Simulation summary

We ran HSE06 on RbHg2GaTe4 (space group I222) and found that its calculated VBM–CBM gap is 1.92 eV.
When CrAu3 (space group Pm-3m) (+1% biaxial strain in the (001) plane) is calculated with GGA-PBEsol, the ρ_calc is 16.10 g/cm³, the mean nearest-neighbour distance is 2.850 angstrom, the minimum first-shell distance around Cr is 2.850 angstrom, the longest Cr–neighbour distance in the first coordination sphere is 2.886 angstrom and the strain perpendicular to the (001) plane is -1.534 %.
When GeSe2 (space group I-42d) (-1.5% biaxial strain in (110), no Poisson relaxation) is calculated with HISS, the calculated VBM–CBM gap is 2.92 eV. In experiments on unstrained GeSe2 (amorphous), the optical gap is 2.18 eV (298 K, Tauc gap).
We ran r²SCAN on TiRu6Si5 (space group Cmmm) and found that its longest Ru–neighbour distance in the first coordination sphere is 3.032 angstrom.
We ran optPBE-vdW on Ba3FeSn2O9 (space group P-3m1) (uniaxially strained by +1.6% along [11-20]) and found that its volume is 14.1 A^3/atom.
When Ag2Bi2ZrO4Se2 (space group I4/mmm) is calculated with GGA-PBEsol, the volume is 16.2 A^3/atom.
When CuVO3 (space group Im-3) is calculated with LDA, the density of states N(E) averaged over approximately EF ± 0.4 eV is 0.547 states/eV per atom.
When V3NiO8 (space group Cm) is calculated with LDA, the density of states N(E) averaged over approximately EF ± 0.4 eV is 0.456 states/eV per atom, the spin polarization near the Fermi level is 5.56 % and the highest spin magnetic moment among all atomic sites is 1.060 μB.
We ran GGA-PBEsol on W3Mo4 (space group Fmm2) (at 2 gigapascals) and found that its density of states N(E) averaged over approximately EF ± 0.2 eV is 0.577 states/eV per atom.
When Fe2Co9Pd (space group P3m1) (uniaxially strained by +2% along [0001]) is calculated with GGA-PBEsol, the unit cell dimension a is 2.489 angstrom, the lattice constant c is 24.74 angstrom, the ρ_calc is 9.366 g/cm³, the mean nearest-neighbour distance is 2.455 angstrom, the minimum first-shell distance around Pd is 2.489 angstrom and the longest Pd–neighbour distance in the first coordination sphere is 2.694 angstrom.
We ran r2SCAN+rVV10 on ordered FeS0.25Te0.75 (space group P4mm) ((001) plane strained biaxially by +1.5%) (remark: doubtful) and found that its total energy per atom referenced to zero strain is 1.773 meV atom⁻¹ and its avg. in-plane stress (+ = tension) is 0.835 GPa.
We ran GGA-PBEsol on a sheet of NbSe2Cl2 (+2% uniaxial strain in its plane, at right angles to a shortest lattice vector, other dimensions held) and found that its EA is 4.23 eV.
When SrTa2O6 (space group P-31m) ((10-10) plane strained biaxially by +2.4%) is calculated with GLLB-SC (remark: doubtful), the harmonic average of the effective mass of holes over crystal directions is 1.759 m0.
We ran r²SCAN on OI-HfO2 and found that its unit cell dimension a is 5.040 angstrom, its b is 9.970 angstrom, its lattice constant c is 5.206 angstrom, its ρ_calc is 10.69 g/cm³, its mean nearest-neighbour distance is 2.069 angstrom and its minimum first-shell distance around Hf is 2.035 angstrom. Measurements on HfO2 (Pbca) find a = 5.06, b = 10.017, c = 5.228 Å (diffraction, on the paper's own axes). Measurements on HfO2 (phase not stated) find a density of 10.108 g/cm³ (X-ray diffraction).
When Pt3SiGe4 (space group Pm) is calculated with GGA-PBEsol, the ΘD (elastic) is 249.1 K.
We ran PET-OMat-S (machine-learned potential) on CsIrS2 (space group P63/mmc) and found that its elastic tensor component C44 is 27.60 GPa, its ν_VRH is 0.268, its aggregate compressional wave velocity VP is 3.886 km/s, its transverse wave speed cT in a polycrystalline solid is 2.187 km/s and its ΘD (elastic) is 255.7 K.